Computed values

We ran SevenNet-l3i5 (machine-learned potential) on ordered Ba$_{0.8}$Ca$_{0.2}$O (I4/m, no. 87) and found that its volume is 20.5 Å³/atom.
We ran r2SCAN on CdHg3ZnSe5 (Imm2) (at 2 GPa) and found that its volume is 27.0 Å³/atom.
When Si3P4 (P31c) is calculated with PET-MAD-S 1.6 (machine-learned potential), the formation energy is -0.04 eV/atom.
We ran MACE-MPA-0 (machine-learned potential) on LiLa2AuO2Te2 (P-4m2) and found that its bulk modulus is 61 GPa.
When TiVMoCu (F$\bar{4}$3m, no. 216) is calculated with SG4, the density of states within about 0.2 eV of the Fermi level is 1.221 states/eV per atom, the mean Fermi velocity is 2.617 10⁵ m/s, the shear modulus (Hill average) is 57.15 GPa, the Young's modulus (Hill average) is 155.6 GPa, the elastic constant C11 is 239.7 GPa and the elastic constant C12 is 160.4 GPa.
We ran HSE06 on Ni$_{3}$Ga$_{2}$Al (P4/mmm, no. 123) and found that its volume is 11.9 Å³/atom.
We ran PBEsol on HgInBr (F$\bar{4}$3m, no. 216) and found that its shear modulus (Hill average) is 1.56 GPa, its Young's modulus (Hill average) is 4.56 GPa, its elastic constant C11 is 28.40 GPa, its elastic constant C12 is 17.56 GPa and its elastic constant C44 is 0.44 GPa.
When Mg$_{3}$AgAl$_{3}$Ge$_{2}$ (P$\bar{6}$2m, no. 189) is calculated with r2SCAN, the resistivity at 300 K is 23.9 μΩ cm.
When InAl$_{7}$As$_{5}$Bi$_{3}$ (R3m, no. 160) is calculated with PBEsol, the volume is 26.7 Å³/atom.
When LiScAuGa (F-43m) is calculated with PBEsol, the lowest optical phonon at the zone centre (negative if imaginary) is 145.0 cm⁻¹, the mean electronic relative permittivity is 20.33, the long-wavelength refractive index (mean over directions) is 4.508 and the birefringence (extraordinary less ordinary index) is 0.000.
We ran PBEsol on Ni$_{2}$AuSn (Fm$\bar{3}$m, no. 225) and found that its formation energy is -0.17 eV/atom.
We ran PBEsol on GdTeSe2O (P4/nmm) (+2.4% shear strain between [100] and [001]) and found that its lowest optical phonon at the zone centre (negative if imaginary) is 35.19 cm⁻¹.
We ran PBEsol on hexagonal lanthana (strained +5.4% in shear between [1$\bar{1}$00] and [0001]) (remark: without LO-TO splitting) and found that its highest zone-center phonon is 444 cm-1. In the lab, unstrained La2O3 (P-3m1) shows a highest zone-centre phonon of 408 cm⁻¹ (single crystal, Raman spectroscopy).
When MoNi2Al (P4/mmm) is calculated with MACE-MPA-0 (machine-learned potential), the shear modulus (Hill average) is 88.31 GPa, the Young's modulus (Hill average) is 232.1 GPa, the elastic constant C11 is 296.1 GPa, the elastic constant C12 is 159.3 GPa, the elastic constant C13 is 173.1 GPa and the elastic constant C33 is 270.1 GPa.
We ran LDA on Rb$_{2}$LiBi (Cmcm, no. 63) (under biaxial strain of -2% in the (001) plane) and found that its energy relative to the unstrained cell is 2.944 meV/atom and its mean in-plane stress, positive in tension is -0.609 GPa.
When ZrSnSe3Te (P3m1) is calculated with rVV10, the elastic constant C33 is 37.19 GPa, the elastic constant C44 is 5.27 GPa and the Poisson's ratio (Hill average) is 0.318.
We ran HSE06 on Zn$_{2}$Sn$_{2}$Se$_{3}$Te (Cm, no. 8) (remark: doubtful: it relaxed to a cell whose proportions differ from the given one's by over 8%) and found that its computed band gap is 1.37 eV.
We ran MACE-MPA-0 (machine-learned potential) on Nb$_{4}$CN$_{3}$ (Pmm2, no. 25) and found that its bulk modulus is 352 GPa.
We ran TPSS on ZrAuSn$_{2}$ (P4/mmm, no. 123) and found that its volume is 21.1 Å³/atom.
When BaCdGaGe$_{2}$ (I$\bar{4}$m2, no. 119) is calculated with HSE06, the computed band gap is 0.00 eV.
When YRhSi (P4/nmm) is calculated with HSE06, the elastic constant C33 is 114.6 GPa, the elastic constant C44 is 70.01 GPa, the Poisson's ratio (Hill average) is 0.226, the longitudinal speed of sound in a polycrystal is 5.563 km/s, the transverse speed of sound in a polycrystal is 3.309 km/s and the elastic Debye temperature is 410.5 K.
We ran r2SCAN on Ni2GaSi (P63/mmc) (on the lattice of Ni2GaAl) and found that its mean distance to the nearest neighbour is 2.410 Å and its mean distance from the Si site to its 8 nearest neighbours is 2.571 Å.
We ran v2-sregTM on InGa$_{2}$AsSb$_{2}$ (P3m1, no. 156) (-3.6% (0001) biaxial strain, out-of-plane dimension fixed) and found that its density of states within about 0.2 eV of the Fermi level is 0.064 states/eV per atom.
When B5P3AsSb (R3m) (+3.6% shear strain between [1-100] and [0001]) is calculated with PBEsol, the energy relative to the unstrained cell is 5.997 meV/atom and the shear stress is 3.936 GPa.
When TiAuAl (P$\bar{6}$m2, no. 187) is calculated with BEEF-vdW, the volume is 16.9 Å³/atom.
When cadmium silicon phosphide chalcopyrite (under biaxial strain of -0.5% in the (001) plane) is calculated with r2SCAN (remark: without LO-TO splitting), the highest zone-center phonon is 481 cm-1.
When CaClI (C2/m, no. 12) (P = 1 GPa) is calculated with PBEsol+D3, the lowest optical phonon at the zone centre (negative if imaginary) is 39.92 cm⁻¹.
We ran MACE-MPA-0 (machine-learned potential) on TiCrSi$_{4}$C$_{6}$ (Pmm2, no. 25) (remark: without LO-TO splitting) and found that its highest zone-center phonon is 798 cm-1.
We ran PET-OMat-S (machine-learned potential) on Cd2SnSe2Te (C2/m) and found that its volume is 26.8 Å³/atom.
We ran r2SCAN on Be$_{2}$Sn$_{2}$PAs$_{3}$ (C2, no. 5) (under biaxial strain of +3% in the (001) plane) and found that its computed band gap is 0.89 eV.
We ran PBE0 on Zn$_{3}$Hg$_{3}$SeTe$_{5}$ (Pmm2, no. 25) and found that its computed smallest direct gap is 1.396 eV.
We ran PBEsol on WTi2Al (P42/mmc) (remark: without LO-TO splitting) and found that its highest zone-center phonon is 324 cm-1.